Computed values

ZrAl2Ga [No. 139] / PET-OMAD-S (machine-learned potential) / arithmetic mean of the Voigt and Reuss shear moduli 74.72 GPa / Hill-averaged Young's modulus 179.4 GPa / c11 184.4 GPa / c12 98.17 GPa / c13 38.17 GPa / c33 187.0 GPa
Y2ScAg3 [P4/mmm] / PET-OMAD-S (machine-learned potential) / arithmetic mean of the Voigt and Reuss shear moduli 28.34 GPa / Hill-averaged Young's modulus 75.29 GPa / c11 94.74 GPa / c12 61.65 GPa / c13 61.02 GPa / c33 101.5 GPa
V5Pd [No. 65] / MACE-MPA-0 (machine-learned potential) / arithmetic mean of the Voigt and Reuss shear moduli 60.57 GPa / Hill-averaged Young's modulus 163.8 GPa / Poisson's ratio (Voigt–Reuss–Hill average) 0.352 / longitudinal sound velocity vl (polycrystalline) 6.011 km s⁻¹ / aggregate shear-wave velocity VS 2.871 km s⁻¹ / elastic-constant Debye temperature TD 402.7 K
HfNbN2 [No. 51] / PET-OMat-S (machine-learned potential) / arithmetic mean of the Voigt and Reuss shear moduli 144.7 GPa / Hill-averaged Young's modulus 370.5 GPa / Poisson's ratio (Voigt–Reuss–Hill average) 0.280 / longitudinal sound velocity vl (polycrystalline) 6.564 km s⁻¹ / aggregate shear-wave velocity VS 3.627 km s⁻¹ / elastic-constant Debye temperature TD 536.2 K
Ta5ZrC3 [P3m1] / MACE-MPA-0 (machine-learned potential) (remark: doubtful: the cell is unstable against strain in DFT) / arithmetic mean of the Voigt and Reuss shear moduli 94.86 GPa / Hill-averaged Young's modulus 252.1 GPa / c11 432.3 GPa / c12 153.2 GPa / c13 153.6 GPa / c33 423.4 GPa
AgAuCd2Ga2Te6 [No. 1] / GGA-PBEsol (remark: doubtful: it relaxed to a cell whose proportions differ from the given one's by over 8%) / arithmetic mean of the Voigt and Reuss shear moduli 16.39 GPa / Hill-averaged Young's modulus 44.08 GPa / highest phonon frequency at q = 0 for the cell used in the calculation 213.6 cm-1 / mixing energy relative to AgCdGaTe3 and AuCdGaTe3 in the Cm structure 0.439 meV/atom / Poisson's ratio (Voigt–Reuss–Hill average) 0.345 / longitudinal sound velocity vl (polycrystalline) 3.296 km s⁻¹
AgHg2I5 [No. 1] / MACE-MPA-0+D3(BJ) (machine-learned potential) / arithmetic mean of the Voigt and Reuss shear moduli 4.83 GPa / Hill-averaged Young's modulus 12.53 GPa / Poisson's ratio (Voigt–Reuss–Hill average) 0.299 / longitudinal sound velocity vl (polycrystalline) 1.662 km s⁻¹ / aggregate shear-wave velocity VS 0.890 km s⁻¹ / elastic-constant Debye temperature TD 87.31 K
Cd4S2SeTe [No. 38] / vdW-DF-C09 / arithmetic mean of the Voigt and Reuss shear moduli 10.79 GPa / Hill-averaged Young's modulus 30.52 GPa / Poisson's ratio (Voigt–Reuss–Hill average) 0.414 / longitudinal sound velocity vl (polycrystalline) 3.683 km s⁻¹ / aggregate shear-wave velocity VS 1.410 km s⁻¹
RbNaMg2Sb2 [No. 99] / PET-OMat-S (machine-learned potential) / arithmetic mean of the Voigt and Reuss shear moduli 9.57 GPa / Hill-averaged Young's modulus 23.71 GPa / c11 49.92 GPa / c12 6.93 GPa / c13 9.27 GPa / c33 12.70 GPa
Be3Cd3Se2Te4 [P3m1] / PET-MAD-S 1.6 (machine-learned potential) / arithmetic mean of the Voigt and Reuss shear moduli 17.31 GPa / Hill-averaged Young's modulus 46.18 GPa / c11 62.40 GPa / c12 34.22 GPa / c13 30.42 GPa / c33 114.1 GPa
InAl3P3Sb [R3m] / PET-OMAD-S (machine-learned potential) / arithmetic mean of the Voigt and Reuss shear moduli 31.57 GPa / Hill-averaged Young's modulus 82.03 GPa / c11 113.8 GPa / c12 47.54 GPa / c13 39.92 GPa / c33 130.4 GPa
GeZr4S3Se7 [No. 156] / rVV10 / arithmetic mean of the Voigt and Reuss shear moduli 19.85 GPa / Hill-averaged Young's modulus 50.24 GPa / c11 107.8 GPa / c12 28.76 GPa / c13 12.26 GPa / c33 40.39 GPa
FeCo3Ni2 [No. 10] / EAM (force field) / arithmetic mean of the Voigt and Reuss shear moduli 62.60 GPa / Hill-averaged Young's modulus 167.1 GPa / Poisson's ratio (Voigt–Reuss–Hill average) 0.335 / longitudinal sound velocity vl (polycrystalline) 5.378 km s⁻¹ / aggregate shear-wave velocity VS 2.680 km s⁻¹ / elastic-constant Debye temperature TD 401.1 K
CoIn2 [No. 123] / PET-OMat-S (machine-learned potential) / arithmetic mean of the Voigt and Reuss shear moduli 42.81 GPa / Hill-averaged Young's modulus 110.6 GPa / c11 161.8 GPa / c12 35.58 GPa / c13 59.96 GPa / c33 164.6 GPa
Zr2SnPtS8 [No. 156] / rVV10 / arithmetic mean of the Voigt and Reuss shear moduli 25.33 GPa / Hill-averaged Young's modulus 63.26 GPa / c11 139.6 GPa / c12 34.51 GPa / c13 16.56 GPa
Cd3Mg3S5Te [No. 156] / GGA-PBEsol / arithmetic mean of the Voigt and Reuss shear moduli 16.29 GPa / Hill-averaged Young's modulus 44.42 GPa / c11 78.82 GPa / c12 46.90 GPa / c13 38.03 GPa
LaMo2Ge2C [P4/mmm] / PET-OMAD-S (machine-learned potential) / arithmetic mean of the Voigt and Reuss shear moduli 78.09 GPa / Hill-averaged Young's modulus 198.1 GPa / c11 324.1 GPa / c12 74.62 GPa / c13 76.28 GPa / c33 205.9 GPa
AgTl3P2Se2 [No. 115] / PET-OMAD-S (machine-learned potential) / arithmetic mean of the Voigt and Reuss shear moduli 20.41 GPa / Hill-averaged Young's modulus 54.10 GPa / c11 86.03 GPa / c12 25.91 GPa / c13 42.99 GPa / c33 68.74 GPa
AgZnBiO4 [I-4] / MACE-MPA-0 (machine-learned potential) (remark: doubtful: it relaxed to a cell whose proportions differ from the given one's by over 8%) / arithmetic mean of the Voigt and Reuss shear moduli 10.82 GPa / Hill-averaged Young's modulus 29.71 GPa / c11 61.25 GPa / c12 41.78 GPa / c13 33.90 GPa / c33 35.90 GPa
Ba2Ti3MnAs4O2 [Fmmm] / r²SCAN (remark: doubtful) / arithmetic mean of the Voigt and Reuss shear moduli 28.96 GPa / Hill-averaged Young's modulus 77.11 GPa / highest phonon frequency at q = 0 for the cell used in the calculation 516.2 cm-1 / Poisson's ratio (Voigt–Reuss–Hill average) 0.331 / longitudinal sound velocity vl (polycrystalline) 4.534 km s⁻¹ / aggregate shear-wave velocity VS 2.278 km s⁻¹
monoclinic nickel diphosphide / r²SCAN / arithmetic mean of the Voigt and Reuss shear moduli 76.62 GPa / Hill-averaged Young's modulus 189.7 GPa / total energy with respect to the pyrite-type structure -2.27 meV/atom / Poisson's ratio (Voigt–Reuss–Hill average) 0.238 / longitudinal sound velocity vl (polycrystalline) 6.990 km s⁻¹
LuSc2Sn3O6 [No. 12] / SevenNet-l3i5 (machine-learned potential) / arithmetic mean of the Voigt and Reuss shear moduli 52.01 GPa / Hill-averaged Young's modulus 135.3 GPa / highest phonon frequency at q = 0 for the cell used in the calculation 563.0 cm-1 / mixing energy relative to ScSnO2 and LuSnO2 in the R-3m structure -1.291 meV/atom / Poisson's ratio (Voigt–Reuss–Hill average) 0.301 / longitudinal sound velocity vl (polycrystalline) 5.364 km s⁻¹
TaNb7Mo4 [No. 139] / SevenNet-l3i5 (machine-learned potential) / arithmetic mean of the Voigt and Reuss shear moduli 20.76 GPa / Hill-averaged Young's modulus 60.17 GPa / highest phonon frequency at q = 0 for the cell used in the calculation 204.4 cm-1 / mixing energy relative to Ta2Mo and Nb2Mo in the P4/mmm structure 4.573 meV/atom / Poisson's ratio (Voigt–Reuss–Hill average) 0.449 / longitudinal sound velocity vl (polycrystalline) 4.837 km s⁻¹
SrInP [No. 156] / PET-OMAD-S (machine-learned potential) / arithmetic mean of the Voigt and Reuss shear moduli 28.36 GPa / Hill-averaged Young's modulus 69.11 GPa / c11 87.23 GPa / c12 21.00 GPa / c13 24.20 GPa / c33 59.43 GPa
Sr2Zn3Al5 [No. 115] / PET-MAD-S 1.6 (machine-learned potential) / arithmetic mean of the Voigt and Reuss shear moduli 35.71 GPa / Hill-averaged Young's modulus 88.23 GPa / c11 99.51 GPa / c12 20.46 GPa / c13 43.07 GPa / c33 88.95 GPa
Sr2Ga2Al [No. 71] / MACE-MPA-0 (machine-learned potential) (remark: doubtful: it relaxed to a cell whose proportions differ from the given one's by over 8%) / arithmetic mean of the Voigt and Reuss shear moduli 18.69 GPa / Hill-averaged Young's modulus 47.22 GPa / Poisson's ratio (Voigt–Reuss–Hill average) 0.263 / longitudinal sound velocity vl (polycrystalline) 3.782 km s⁻¹ / aggregate shear-wave velocity VS 2.144 km s⁻¹ / elastic-constant Debye temperature TD 234.0 K
Pb4Si3C [No. 156] / PET-OMAD-S (machine-learned potential) / arithmetic mean of the Voigt and Reuss shear moduli 17.59 GPa / Hill-averaged Young's modulus 47.17 GPa / c11 80.43 GPa / c12 33.79 GPa / c13 29.01 GPa / c33 102.6 GPa
Ga2AlPAs2 [No. 8] / PET-OMAD-S (machine-learned potential) / arithmetic mean of the Voigt and Reuss shear moduli 38.21 GPa / Hill-averaged Young's modulus 96.96 GPa / Poisson's ratio (Voigt–Reuss–Hill average) 0.269 / Vickers hardness HV from an empirical formula 5.770 GPa / longitudinal sound velocity vl (polycrystalline) 5.245 km s⁻¹ / aggregate shear-wave velocity VS 2.950 km s⁻¹
indium phosphide [No. 136] / GGA-PBEsol / arithmetic mean of the Voigt and Reuss shear moduli 21.18 GPa / Hill-averaged Young's modulus 56.96 GPa / c11 75.34 GPa / c12 55.92 GPa / c13 43.37 GPa [measured: InP (F-43m): shear modulus 34.3 GPa (isotropic average of measured elastic constants), Young's modulus 86 GPa]
Pt4Pd [No. 166] / EAM (force field) / arithmetic mean of the Voigt and Reuss shear moduli 63.44 GPa / Hill-averaged Young's modulus 176.7 GPa / c11 373.5 GPa / c12 234.9 GPa / c13 221.4 GPa / c33 370.0 GPa
Er2BiTe [No. 166] / SevenNet-l3i5 (machine-learned potential) / arithmetic mean of the Voigt and Reuss shear moduli 20.78 GPa / Hill-averaged Young's modulus 55.16 GPa / c11 84.24 GPa / c12 34.22 GPa / c13 46.19 GPa / c33 60.26 GPa
HfZrPd2 [No. 47] / PET-OMAD-S (machine-learned potential) (remark: doubtful) / arithmetic mean of the Voigt and Reuss shear moduli 22.95 GPa / Hill-averaged Young's modulus 65.24 GPa / Poisson's ratio (Voigt–Reuss–Hill average) 0.421 / longitudinal sound velocity vl (polycrystalline) 3.889 km s⁻¹ / aggregate shear-wave velocity VS 1.434 km s⁻¹ / elastic-constant Debye temperature TD 185.1 K